First-principles data

Within PBEsol, Tb$_{16}$WP$_{15}$ (terbium tungsten phosphide) in Im$\bar{3}$m, cubic is found to have a bulk modulus B$_0$ of 91 GPa.
Within r²SCAN, Fe$_6$Ga$_2$B (iron gallium boride) in Fm$\bar{3}$m, cubic is found to have an average volume per atom of 11.8 Å3/atom.
cubic In$_2$Ge$_2$O$_7$ was studied in a search for hops corrected in HSE06 (with a learned potential, which alone relaxed some or all structures), where its O vacancy migration barrier for 3D diffusion (HSE06) equals 0.50 eV.
Sr$_2$CoCrO$_6$ (strontium cobalt chromium oxide) in Cm, monoclinic was studied in r2SCAN+U, where its crystallographic density D$_x$ equals 5.53 g/cc and its energy relative to competing phases equals 99 meV per atom.
Within r²SCAN, Hf$_7$Zr$_8$ReO$_{32}$ (hafnium zirconium rhenium oxide) in I$\bar{4}$2m, tetragonal (remark: the magnetic order is undecided) is found to have a maximum local magnetic moment of 0.48 μB, a saturation magnetization of 0.02 T and an energetic preference for ferromagnetism over the lowest-lying alternative ordering of 0.0 meV per magnetic atom.
Hf$_3$SnO$_8$ (hafnium tin oxide) in P$\bar{1}$, triclinic was studied in r2SCAN+rVV10, where its crystallographic density D$_x$ equals 9.39 g/cc, its energy relative to competing phases equals 40 meV per atom and its cohesive energy equals 7.21 eV/atom.
Ba$_2$CdAs$_2$ (barium cadmium arsenide) in Cmc2$_1$, orthorhombic was studied in optB86b-vdW, where its magnetic moment per atom equals 0.00 μ_B/atom.
Within r²SCAN, ordered Ge$_{0.5}$Si$_{0.5}$O$_2$ in I$\bar{4}$, tetragonal is found to have a calculated smallest valence-to-conduction band separation at the same k-point of 5.65 eV.
Within r²SCAN, ScAl$_2$B$_6$ (scandium aluminum boride) in P6/mmm, hexagonal is found to have a formation energy of -0.34 eV/atom.
YAgTe$_2$ (yttrium silver telluride) in P3m1, trigonal was studied in r2SCAN+rVV10, where its magnetic moment per atom equals 0.00 μ_B/atom.
In the lab, SrSnO3 (Pnma) shows a volume of 13.07 Å³/atom (diffraction). Within r²SCAN, SrSnO$_3$ (strontium tin oxide) in Cmcm, orthorhombic is found to have an average volume per atom of 13.3 Å3/atom.
Pb$_7$BeSn$_{24}$Te$_{32}$ (lead beryllium tin telluride) in R3m, rhombohedral was studied in HSEsol, where its average volume per atom equals 31.6 Å3/atom.